{"compound": "rock-salt RbH", "space_group": "Fm-3m", "system": "-0.75% biaxial strain in the (001) plane", "method": "GW (G₀W₀@PBE)", "calculated smallest direct gap [eV]": 5.106, "lab value": "unstrained RbH (Fm-3m): band gap 4.91 eV (powder, optical transmission)"}
{"compound": "YAl2N3", "space_group": "C2/c, No. 15", "method": "PBEsol", "hole mass (harmonic mean over directions) [m_e]": 0.484}
{"compound": "InGaTe2", "space_group": "I4/mcm, No. 140", "method": "CHGNet 0.3.0 (machine-learned potential)", "lowest optical phonon at the zone centre (negative if imaginary) [cm⁻¹]": -36.64}
{"compound": "demicheleite-(Br) (BiSBr)", "system": "+3% biaxial strain in (100), no Poisson relaxation", "method": "HSE06@PBE", "calculated band gap [eV]": 2.55, "lab value": "unstrained BiSBr (SbSI type, Pnma): band gap 1.88 eV"}
{"compound": "SnCd3Se3Te", "space_group": "Pmmm", "method": "LDA", "remark": "doubtful: it includes the strain energy of another functional's geometry", "energy of formation [eV per atom]": -0.34}
{"compound": "Hf2NbN3", "space_group": "I4/mmm", "method": "PBEsol", "energy of formation [eV per atom]": -1.72}
{"compound": "MnFeCo3Ni3", "space_group": "P-4m2, No. 115", "system": "-3% (001) biaxial strain", "method": "r2SCAN", "largest spin moment on one atom [μB]": 3.553, "energy relative to the unstrained cell [meV/atom]": 20.05, "mean in-plane stress, positive in tension [GPa]": -10.22}
{"compound": "AlGa5N6", "space_group": "Cm, No. 8", "method": "MACE-MPA-0 (machine-learned potential)", "shear modulus (Hill average) [GPa]": 102.2, "Young's modulus (Hill average) [GPa]": 252.3, "Poisson's ratio (Hill average)": 0.234, "Vickers hardness (empirical estimate) [GPa]": 15.43, "longitudinal speed of sound in a polycrystal [km/s]": 7.304, "transverse speed of sound in a polycrystal [km/s]": 4.303}
{"compound": "LaIr3Si2", "space_group": "P6/mmm, No. 191", "system": "fixed LaIr3Ge2 cell", "method": "r2SCAN+rVV10", "density of states within about 0.2 eV of the Fermi level [states/eV per atom]": 0.342}
{"compound": "Ta2ZrN3", "space_group": "P-6m2, No. 187", "method": "PET-OMat-S (machine-learned potential)", "volume [Å³ per atom]": 11.5}
{"compound": "rutile SnO2", "space_group": "P4_2/mnm, No. 136", "system": "uniaxial [001] strain of +1.6%, laterally clamped", "method": "optB88-vdW", "energy relative to the unstrained cell [meV/atom]": 3.231, "uniaxial stress, positive in tension [GPa]": 5.013}
{"compound": "Cu2NiPb", "space_group": "Fm-3m", "method": "optB88-vdW", "volume [Å³ per atom]": 15.2}